DFT results

cubic OsGe in P2<sub>1</sub>3, (111) plane strained biaxially by +0.8% / PET-OMAD-S+D3(BJ) (machine-learned potential) / volume per atom 14.2 Å3/atom
orthorhombic Rh<sub>2</sub>CdGe<sub>3</sub> in Fmm2 / PBE / volume per atom 17.0 Å3/atom
PdNi7Si4 in P-3m1, at 5 GPa / SevenNet-0 (machine-learned potential) / volume per atom 11.1 Å3/atom
hexagonal Nb<sub>5</sub>N<sub>6</sub> in P6<sub>3</sub>/mcm / PBE / unit-cell parameter a 5.225 Å / c 10.40 Å / density 7.407 g/cm^3 / average distance from each atom to its closest neighbor 2.156 Å / shortest Nb nearest-neighbour distance 2.145 Å / longest Nb–X distance (X = first-shell neighbor) 2.199 Å [measured: a = 5.193, c = 10.38 Å (diffraction)]
rhombohedral Hg<sub>4</sub>S<sub>2</sub>SeTe in R3m / PBEsol / volume per atom 28.7 Å3/atom
trigonal Ti<sub>2</sub>Sn<sub>3</sub>S<sub>5</sub>Se<sub>5</sub> in P3m1, (0001) plane strained biaxially by +3% / PET-OMAD-S+D3(BJ) (machine-learned potential) / strain energy 15.33 meV/atom / average in-plane stress (σ<sub>xx</sub> + σ<sub>yy</sub>)/2 (tensile > 0) 3.766 GPa
tetragonal BiOCl in P4/nmm, +1.5% uniaxial deformation along [110] / PBE+D3(BJ) (remark: without LO-TO splitting) / highest Γ-point phonon frequency 460 cm-1
orthorhombic Sn<sub>6</sub>S<sub>5</sub>Se in Amm2, -3% biaxial strain in (001), no Poisson relaxation / rev-vdW-DF2 / computed band-gap energy 0.00 eV